With SevenNet-l3i5 (machine-learned potential), we obtain for Mg1 S2 Se2 Sn3 [R3̄m] a C44 of 32.97 GPa, a Poisson's ratio from the Hill-averaged bulk and shear moduli of 0.322, a longitudinal wave speed cL in a polycrystal of 3.974 km/s, a S-wave velocity of the polycrystalline material of 2.036 km/s and a θD from elastic constants of 234.0 K.
With PET-OMat-S (machine-learned potential), we obtain for Co6 Pd1 Sn4 [P3m1] a C44 of 32.58 GPa, a Poisson's ratio from the Hill-averaged bulk and shear moduli of 0.371, a longitudinal wave speed cL in a polycrystal of 3.987 km/s, a S-wave velocity of the polycrystalline material of 1.805 km/s and a θD from elastic constants of 243.2 K.
With SevenNet-0 (machine-learned potential), we obtain for AuRhO2 [P63/mmc] a C44 of 26.86 GPa, a Poisson's ratio from the Hill-averaged bulk and shear moduli of 0.414, a longitudinal wave speed cL in a polycrystal of 4.370 km/s, a S-wave velocity of the polycrystalline material of 1.673 km/s and a θD from elastic constants of 238.3 K.
Calculations on Ag3 Cu2 Sc3 [P6̄2m] with PBEsol yield a C44 of 39.58 GPa, a Poisson's ratio from the Hill-averaged bulk and shear moduli of 0.320, a longitudinal wave speed cL in a polycrystal of 4.623 km/s, a S-wave velocity of the polycrystalline material of 2.381 km/s and a θD from elastic constants of 305.9 K.
Calculations on Al5 Ga2 P7 [R3m] with SevenNet-l3i5+D3(BJ) (machine-learned potential) yield a C44 of 36.19 GPa, a Poisson's ratio from the Hill-averaged bulk and shear moduli of 0.302, a Vickers hardness HV from an empirical formula of 6.257 GPa, a longitudinal wave speed cL in a polycrystal of 7.105 km/s, a S-wave velocity of the polycrystalline material of 3.787 km/s and a θD from elastic constants of 462.8 K.
Calculations on VNi2Al [Fm-3m] with LDA yield a C44 of 129.2 GPa and a Poisson's ratio from the Hill-averaged bulk and shear moduli of 0.361.
With EAM (force field), we obtain for Co4 Ta5 W1 [P4/mmm] a C44 of 86.56 GPa, a Poisson's ratio from the Hill-averaged bulk and shear moduli of 0.380, a longitudinal wave speed cL in a polycrystal of 3.961 km/s, a S-wave velocity of the polycrystalline material of 1.745 km/s and a θD from elastic constants of 239.0 K.
With r²SCAN, we obtain for L21 HfNi₂Sn a C44 of 83.03 GPa, a Poisson's ratio from the Hill-averaged bulk and shear moduli of 0.349, a longitudinal wave speed cL in a polycrystal of 4.637 km/s, a S-wave velocity of the polycrystalline material of 2.235 km/s and a θD from elastic constants of 302.6 K. In experiments on it, the Debye temperature is 280 K (calorimetric, low-temperature specific heat).